Formula & Symmetry & Case & experiment & Theory & Result \\
\hline
Au4 Cs2 K1 Rb1 Se4 & Imm2 & +2% uniaxial strain along [100] & - & HISS & calculated lowest direct band-gap energy E$_{dir}$ 3.167 eV \\
Mg6 S4 Se1 Te1 & Cm & - & - & B1WC & calculated lowest direct band-gap energy E$_{dir}$ 3.782 eV \\
Au1 Ca2 N1 & R3m & - & - & TPSSh & calculated lowest direct band-gap energy E$_{dir}$ 1.171 eV \\
Ca1 Cu1 F1 Te1 & P4/nmm & +1.5% biaxial strain in the (001) plane, other dimensions held & - & LAK & calculated lowest direct band-gap energy E$_{dir}$ 2.139 eV \\
normal spinel magnesium aluminum oxide & - & -0.8% biaxial strain in the (111) plane & - & DFT (r2SCAN) & calculated lowest direct band-gap energy E$_{dir}$ 6.322 eV \\
Al3 B1 P4 & Pmm2 & - & - & HSE12s & calculated lowest direct band-gap energy E$_{dir}$ 1.672 eV \\
C5 Si3 Ti2 & P3m1 & - & - & GW (G0W0 from r²SCAN) & calculated lowest direct band-gap energy E$_{dir}$ 1.351 eV \\
Pb3 Te5 Zn2 & I-4m2 & - & - & hybrid DFT (HSE06) & calculated lowest direct band-gap energy E$_{dir}$ 1.139 eV \\
CsLaS2O8 & P-3m1 & - & - & DFT-PBEsol & calculated lowest direct band-gap energy E$_{dir}$ 4.867 eV \\
Al4 P1 Sb3 & P-4m2 & - & - & hybrid DFT (HSE06) & calculated lowest direct band-gap energy E$_{dir}$ 1.470 eV \\
F4 Ge1 In2 & I4/mmm & - & - & hybrid DFT (HSE06) & calculated lowest direct band-gap energy E$_{dir}$ 2.584 eV \\
Rh1 Sc1 Te1 & F-43m & +2.25% biaxial strain in the (001) plane & - & DFT-PBEsol & calculated lowest direct band-gap energy E$_{dir}$ 0.220 eV \\
Cu2SnS3 & Cc & +0.5% uniaxial strain along [001] & - & HISS & calculated lowest direct band-gap energy E$_{dir}$ 1.403 eV; ΔE vs. the undeformed cell 0.130 meV per atom; uniaxial tensile stress (negative in compression) 0.421 GPa \\
In1 N3 Sc1 Y1 & P3m1 & -3% biaxial strain in the (0001) plane & - & hybrid DFT (HSE06) & calculated lowest direct band-gap energy E$_{dir}$ 2.858 eV \\
Ca1 Li1 P1 & P-6m2 & - & - & PBE0 & calculated lowest direct band-gap energy E$_{dir}$ 2.754 eV \\
CsCu2BiCl6 & R-3 & -3% uniaxial strain along [0001], other dimensions held & - & vdW-DF3-opt1 & calculated lowest direct band-gap energy E$_{dir}$ 2.068 eV \\
Ag1 Ca2 Ga1 Se4 & I-42m & - & - & evGW0@PBEsol & calculated lowest direct band-gap energy E$_{dir}$ 2.870 eV \\
Mg2 Se1 Te1 & I-42d & - & - & GLLB-SC & calculated lowest direct band-gap energy E$_{dir}$ 4.468 eV \\
cubic calcium titanium oxide & Pm-3m & - & CaTiO3 (orthorhombic perovskite, Pnma): smallest direct gap 3.5 eV (Gamma-Gamma, approximate) & MVS & calculated lowest direct band-gap energy E$_{dir}$ 2.912 eV \\
Cd1 O6 Sn1 Te1 & P312 & - & - & DFT-PBEsol & calculated lowest direct band-gap energy E$_{dir}$ 1.765 eV \\
zinc-blende ZnSe & F-43m & -0.5% uniaxial strain along [110] & unstrained ZnSe (F-43m): band gap 2.8 eV (bulk) & hybrid DFT (HSE06) & calculated lowest direct band-gap energy E$_{dir}$ 2.424 eV \\
Pb2 Se1 Te1 & R-3m & +3% biaxial strain in the (0001) plane, other dimensions held & unstrained PbSe0.5Te0.5 (alloy, Fm-3m): band gap 0.3 eV (300 K, optical gap) & DFT (r2SCAN) & calculated lowest direct band-gap energy E$_{dir}$ 0.964 eV \\
SiO2 & P21/c & -2.4% biaxial strain in the (001) plane & unstrained SiO2 (P42/mnm): optical gap 8.75 eV (single crystal, 290 K, optical absorption threshold) & r²SCAN+D3(BJ)-ATM & calculated lowest direct band-gap energy E$_{dir}$ 6.512 eV \\
Ga1 In3 P3 Sb1 & R3m & - & - & hybrid DFT (HSE06) & calculated lowest direct band-gap energy E$_{dir}$ 0.745 eV \\
B2 N1 P1 & Pmn2$_{1}$ & at 12 GPa & - & hybrid DFT (HSE06) & calculated lowest direct band-gap energy E$_{dir}$ 1.573 eV \\
Al1 In2 P3 & Imm2 & - & - & DFT-PBEsol & calculated lowest direct band-gap energy E$_{dir}$ 1.291 eV \\
As3 Ga4 In1 P2 & R3m & - & - & AM05 & calculated lowest direct band-gap energy E$_{dir}$ 0.564 eV \\
As1 Cl6 Na1 Rb2 & Fm-3m & - & - & evGW0@r²SCAN & calculated lowest direct band-gap energy E$_{dir}$ 5.545 eV; median optical transition energy E$_{med}$ 10.95 eV \\
N9 Sb1 & R-3 & at 4 GPa & - & ωB97X & calculated lowest direct band-gap energy E$_{dir}$ 7.554 eV \\
As1 B2 P1 & P-4m2 & +3% shear strain between [100] and [001] & - & GFN1-xTB (tight binding) & calculated lowest direct band-gap energy E$_{dir}$ 1.495 eV \\
O5 Pb1 Ti2 & Pmmn & - & - & BEEF-vdW & calculated lowest direct band-gap energy E$_{dir}$ 2.739 eV \\
Al2 As1 Ga1 P2 & Imm2 & - & - & DFT-PBEsol & calculated lowest direct band-gap energy E$_{dir}$ 1.516 eV \\